Q: What does r2SCAN+U give for a neutral missing oxygen atom in LiMoO₂ (C2/m) (at the O-rich extreme)?
A: The formation energy E_f is 5.01 eV.

Q: What does r²SCAN give for FeSi (Pm-3m)?
A: The crystal density is 6.87 g/cm^3, the cohesive energy per atom is 4.94 eV per atom and the N(E_F) is 0.129 per eV per atom.
In experiments on FeSi (cubic, P213), the density is 6.21 g/cm³.

Task: estimate the HSE06 result for rhombohedral LaGaO₃ (R3̄c).
Answer: E_f -2.79 eV per atom

Q: What does r²SCAN give for Hf2Te (P4/nmm)?
A: The E_f is -0.57 eV per atom.

Task: estimate the r²SCAN result for the (001) TiSiAs surface (P4/nmm) (remark: on (001), nearest to As).
Answer: r²SCAN barrier height E_b for dissociative chemisorption of gaseous H₂ 0.89 eV, DFT-r2SCAN transition-state energy for bond cleavage in H₂ 0.89 eV and E_FS(H₂ dissociation, adjacent fragments, r²SCAN) -0.45 eV

Q: What does r²SCAN give for L12 UIn₃?
A: The average volume per atom is 24.8 Å^3/atom.
As measured, it has a volume of 24.35 Å³/atom (diffraction).

Task: estimate the r2SCAN+rVV10 result for CsCdCl₃ (P6₃/mmc).
Answer: E_f -1.86 eV per atom
Experimentally, CsCdCl3 (6-layer polytype, P63/mmc) has a formation enthalpy of -873 kJ/mol, or -1.81 eV/atom (powder, 298.1 K, solution calorimetry).

Q: What does r²SCAN give for the (001) RhPtGe surface (Pnma)?
A: The work function is 4.83 eV.

Task: estimate the r2SCAN+rVV10 result for La₃SbS₃ (P2₁3).
Answer: crystal density 5.74 g/cm^3, signed distance to the hull of all other phases (positive above) 59 meV per atom and cohesive energy per atom 5.72 eV per atom

Q: What does r²SCAN give for LiLaTi₂O₆ (Cmcm)?
A: The E_f is -3.33 eV per atom.

Q: What does r2SCAN with spin-orbit coupling, ΔSCF scaled to measurement give for scheelite HfGeO₄?
A: The A-band excitation energy of Bi(III) is 4.70 eV.

Q: What does r²SCAN give for the (010) LaNiAl₂ surface (Cmcm) (remark: on (010), with the saddle 0.18 eV below the gas)?
A: The r²SCAN barrier height E_b for dissociative chemisorption of gaseous NH₃ is 0.00 eV.

Q: What does VASP (PBEsol) give for 1000 °C-grown Si with 10^19/cm³ Ga doping (remark: in holes, at the solubility limit)?
A: The log10 of the doping limit in cm⁻³ is 20.06.

Q: What does r²SCAN give for the (10-1) surface of Ra2Pd3Tl (Cm)?
A: The surface energy σ is 0.42 J/m^2.

Q: What does r2SCAN+rVV10 give for Sr2SnF6 (C2/m)?
A: The E_f is -3.66 eV per atom.

Q: What does our DFT code (PBE) with saddles give for Cu–0.105% Sn with a grain size of 120 nm and Σ5(310) grain boundaries?
A: The Q_GB (host metal, covered boundary) is 0.891 eV, the solute remaining in the grains is 0.012 at%, the energy change upon segregation ΔE_seg is -0.729 eV and the log10 of the time-to-failure (TTF) in h is 2.24.

Task: estimate the r2SCAN+rVV10 result for KH₄F₅ (I4₁/a).
Answer: crystal density 1.93 g/cm^3, signed distance to the hull of all other phases (positive above) -1 meV per atom and cohesive energy per atom 3.50 eV per atom
In the lab, it shows a density of 1.7 g/cm³ (scheelite type, single crystal, X-ray density, single-crystal X-ray diffraction).

Q: What does r2SCAN+rVV10 give for BaSc₂Se₄ (Pnma)?
A: The crystal density is 5.03 g/cm^3, the signed distance to the hull of all other phases (positive above) is -48 meV per atom and the cohesive energy per atom is 5.21 eV per atom.

Q: What does HSE06 give for GaO(OH) (R3m)?
A: The calculated E_gap is 5.64 eV.
Measurements on GaO(OH) (Pnma) find a band gap of 4.9 eV (nanostructure, UV-vis absorption).

Task: estimate the VASP (PBEsol) result for aluminum-doped 4H-SiC with a doping concentration of 10^20.08 cm⁻³, grown at 2030 °C, an anion share of 1 and a hydrogen pressure of 10^−1 bar (remark: hydrogen from H2 or its compound with the anion, whichever gives it the lower chemical potential).
Answer: log₁₀(p/cm⁻³) 19.53, acceptor ionisation energy 0.160 eV, log10 of the number of compensating elementary charges per cm³ 15.8 and supersaturation in energy terms -0.473 eV

Task: estimate the r²SCAN result for RaZnOTe (Cmcm).
Answer: magnetization M 0.00 μ_B/atom

Task: estimate the r2SCAN+rVV10 result for the (100) surface of TlPb2Cl7 (C2/m).
Answer: VBM depth below vacuum 7.56 eV

Task: estimate the r²SCAN result for W₂MoC₃ (R32).
Answer: crystal density 13.32 g/cm^3, signed distance to the hull of all other phases (positive above) 0 meV per atom, cohesive energy per atom 7.57 eV per atom and N(E_F) 0.15 per eV per atom

Q: What does HSE06 give for BaBiO₂I (P4/nmm)?
A: The calculated smallest valence-to-conduction band separation at the same k-point is 2.10 eV.